tetragonal Nb2O10SbTa (P4mm)
functional: SevenNet-l3i5 (machine-learned potential)
lowest optical-branch frequency at the BZ center (negative for an imaginary mode): -176.1 cm^-1

trigonal Cu2MgO3 (P3m1)
functional: RPBE
volume: 12.5 Å3/atom
experimental value: Cu2MgO3 (Pmmn): volume 9.94 Å³/atom (diffraction)

orthorhombic GeSiSn2 (Pmm2), -1% uniaxial strain along [001]
functional: GGA-PBE
longest Ge bond length in the first coordination shell: 2.673 Å
average transverse strain: 0.302 %

SSe3W2, nanosheet, +1% biaxial strain in its plane
functional: r²SCAN+rVV10
electron effective mass m*: 0.32 m_0

monoclinic Al5CoCuIrNi2 (Pm)
functional: GGA-PBEsol
density of states N(E) averaged over approximately E_F ± 0.2 eV: 0.369 states/eV per atom
spin polarization near the Fermi level: -0.11 %
maximum site-projected spin moment: 0.235 μ_B

monoclinic HgMgO3Zn (Cm), at 8 GPa
functional: PET-OMat-S (machine-learned potential)
volume: 13.2 Å3/atom

tetragonal CrMoS12TeW (P4)
functional: PET-OMAD-S (machine-learned potential)
remark: without LO-TO splitting
highest optical phonon frequency at Γ: 575 cm^-1

orthorhombic CrO4Ta (Cmmm)
functional: GGA-PBE
ρ: 7.411 g/cm3
average nearest-neighbor distance ⟨d_NN⟩: 1.996 Å
lattice constant a: 6.519 Å
unit-cell edge length b: 6.640 Å
unit cell dimension c: 3.074 Å
⟨d⟩ from the Ta site to its 6 NNs: 2.003 Å

Ga2Al2N3Sb (Pm)
functional: GGA-PBEsol
volume: 14.6 Å3/atom

tetragonal Ba2O6TiZr (P4/mmm), +1.5% uniaxial strain along [110]
functional: rigid-ion Morse (force field)
energy relative to the unstrained structure: 2.332 meV/atom
σ (uniaxial, tension positive): 3.580 GPa

GaSc3N4 (Pmm2)
functional: GGA-PBE
remark: without LO-TO splitting
highest optical phonon frequency at Γ: 642 cm^-1

cubic CoSiV (F-43m)
functional: GGA-PBEsol
remark: doubtful
static dielectric constant ε_0: 42.5